First-principles data

clausthalite (PbSe)
functional: HSE06+D3
remark: of the electrons alone, at long wavelengths
refractive index: 4.22
birefringence: 0.000
experimental value: refractive index = 4.69 (extrapolated to infinite wavelength)

BaSO$_4$ (Pnma)
functional: r2SCANh
remark: of the electrons alone, at long wavelengths
refractive index: 1.63
birefringence: 0.0139
experimental value: refractive index = 1.637 (barite, at 589 nm, mean index), size of the birefringence = 0.012 (barite, at 589 nm, approximate value)

Ga$_2$SrO$_4$ (P2$_1$/c)
functional: PBE0
remark: of the electrons alone, at long wavelengths
refractive index: 1.74
birefringence: 0.0388

corundum-type Nb$_2$Mg$_4$O$_9$
functional: r2SCAN+D3
remark: of the electrons alone, at long wavelengths
refractive index: 1.95
birefringence: 0.0205

scheelite-type WBaO$_4$, on the r2SCAN+D4 structure
functional: r²SCAN
remark: of the electrons alone, at long wavelengths
refractive index: 1.81
birefringence: 3.86e-05
experimental value: refractive index = 1.84

celestite (SrSO$_4$)
functional: PBE+D3
remark: of the electrons alone, at long wavelengths
refractive index: 1.68
birefringence: 0.0118
experimental value: refractive index = 1.62 (celestite, at 589 nm), size of the birefringence = 0.009 (celestite, single crystal, at 589 nm)

FeErO$_3$ orthoferrite
functional: HSEsol
remark: of the electrons alone, at long wavelengths
refractive index: 2.24
birefringence: 0.0570

geikielite (MgTiO3) (R-3)
functional: HSE06+D3
remark: of the electrons alone, at long wavelengths
refractive index: 2.03
birefringence: 0.233
experimental value: refractive index = 2.19 (geikielite (hexagonal), mean index)

WCaO$_4$ (I4$_1$/a), on the r2SCAN structure
functional: r2SCAN with independent particles and HSE06's gap, at long wavelengths
refractive index: 1.98
birefringence: 0.0429
experimental value: refractive index = 1.92 (scheelite, at 589 nm, mean index), size of the birefringence = 0.017 (scheelite, at 589 nm)

Li2SO4·H2O (P21)
functional: r2SCANh
remark: of the electrons alone, at long wavelengths
refractive index: 1.47
birefringence: 0.0298
experimental value: refractive index = 1.4466 (single crystal, at 1709 nm, least principal value, 298 K), size of the birefringence = 0.024 (single crystal, at 1064 nm)

β-CdP2 (P43212)
functional: GGA-PBEsol
remark: of the electrons alone, at long wavelengths
refractive index: 3.20
birefringence: 0.105
experimental value: refractive index = 3.281 (single crystal, at 632.8 nm, along c, 293 K)

CaTe$_2$O$_5$ (P2$_1$/c)
functional: r2SCANh
remark: of the electrons alone, at long wavelengths
refractive index: 1.84
birefringence: 0.155

Ba$_4$NaSb$_3$O$_{12}$ (Im$\bar{3}$m)
functional: HSE06+D3
remark: of the electrons alone, at long wavelengths
refractive index: 1.95
birefringence: 0.000

corundum-type Ta$_2$Mg$_4$O$_9$
functional: HSE06+D3
remark: of the electrons alone, at long wavelengths
refractive index: 1.86
birefringence: 0.0211

ceria (CeO2) (Fm-3m)
functional: r2SCANh
remark: of the electrons alone, at long wavelengths
refractive index: 2.48
birefringence: 0.000
experimental value: refractive index = 2.31 (at 589 nm)

BaNd2CuO5 (P4/mbm)
functional: revPBE+D3
remark: of the electrons alone, at long wavelengths
refractive index: 2.35
birefringence: 0.107

BaSi$_2$O$_5$ (Pnma)
functional: revPBE
remark: of the electrons alone, at long wavelengths
refractive index: 1.64
birefringence: 0.0287
experimental value: refractive index = 1.617 (sanbornite (β, orthorhombic), at 589 nm, single value for biaxial crystal)

cubic perovskite SrGeO$_3$
functional: B3LYP
remark: of the electrons alone, at long wavelengths
refractive index: 2.04
birefringence: 0.000

LiMgPO4 (Pnma)
functional: PBE+D3
remark: of the electrons alone, at long wavelengths
refractive index: 1.65
birefringence: 0.0217

MgTe$_2$O$_5$ (Pbcn)
functional: RPBE
remark: of the electrons alone, at long wavelengths
refractive index: 2.05
birefringence: 0.122

Mg3(BO3)2 (Pnnm)
functional: PBE0
remark: of the electrons alone, at long wavelengths
refractive index: 1.64
birefringence: 0.0201
experimental value: refractive index = 1.6537 (at 589 nm, middle principal value, 298 K)

chalcopyrite CdGeP$_2$ (I$\bar{4}$2d), on the r2SCAN+rVV10 structure
functional: r²SCAN
remark: of the electrons alone, at long wavelengths
refractive index: 3.28
birefringence: 0.0202
experimental value: refractive index = 3.15 (chalcopyrite, at 10600 nm), size of the birefringence = 0.0135 (at 2100 nm, optically positive, prism)

green phase BaTm$_2$CuO$_5$, geometry: r2SCAN-rVV10
functional: HSE
remark: on the structure from r²SCAN+rVV10, of the electrons alone, at long wavelengths
refractive index: 2.05
birefringence: 0.0540

cubic WNa$_2$O$_4$
functional: HSEsol
remark: of the electrons alone, at long wavelengths
refractive index: 1.64
birefringence: 0.000
experimental value: refractive index = 1.679 (powder, at 589 nm, grain immersion)